First-principles data

Q: What does r²SCAN give for monoclinic As3 O1 P1 S5 in Cm?
A: The calculated smallest direct gap is 2.97 eV.

Q: What does HSE give for cotunnite-type tantalum oxynitride?
A: The calculated smallest direct gap is 3.40 eV, the mass density is 12.46 g cm⁻³ and the energy above the convex hull of competing phases is 275 meV per atom.
Measurements on TaON (C2/m) find a smallest direct gap of 2.59 eV (powder, optical).

Q: What does HSE give for rhombohedral Br1 Ru2 Se3 in R-3?
A: The calculated smallest direct gap is 1.40 eV.

Q: What does r²SCAN give for monoclinic F4 Fe1 Li1 in C2?
A: The calculated smallest direct gap is 2.03 eV.

Q: What does r2SCAN+rVV10 give for Y(OH)3·H2O in Pc?
A: The calculated smallest direct gap is 5.48 eV.

Task: estimate the r2SCANh result for rhombohedral molybdenum trifluoride in R-3c.
Answer: calculated smallest direct gap 3.82 eV and mass density 4.48 g cm⁻³
When MoF3 (R-3c) is measured, the density is 4.64 g/cm³ (VF3 type, rhombohedral, powder, directly observed density, not X-ray).

Task: estimate the HSE result for monoclinic C3 Na2 O7 in C2.
Answer: calculated smallest direct gap 6.87 eV, mass density 2.17 g cm⁻³ and energy above the convex hull of competing phases 49 meV per atom

Task: estimate the HSE result for Hf5Sn2Te2S10 in C2/m.
Answer: calculated smallest direct gap 1.25 eV

Q: What does HSE give for Fr4Sn2S5 in P-1?
A: The calculated smallest direct gap is 3.03 eV.

Q: What does HSE give for NaPO3NH3 in P63?
A: The calculated smallest direct gap is 7.06 eV.

Q: What does r²SCAN give for trigonal lithium borohydride in P31c?
A: The calculated smallest direct gap is 7.61 eV.

Q: What does r2SCAN+U give for cubic Cr1 F6 Pd1 Rb1 in F-43m?
A: The calculated smallest direct gap is 2.27 eV.